1. monoclinic Cs<sub>2</sub>TiF<sub>4</sub>Cl<sub>2</sub> [C2/m, no. 12], pressure: 2 GPa: r²SCAN computed direct gap E<sub>g</sub>,dir 3.584 eV
2. tetragonal BaHfN<sub>2</sub> [P4/nmm, no. 129]: GLLB-SC computed direct gap E<sub>g</sub>,dir 2.791 eV; vs observed: smallest direct gap 2.18 eV (298 K, diffuse reflectance)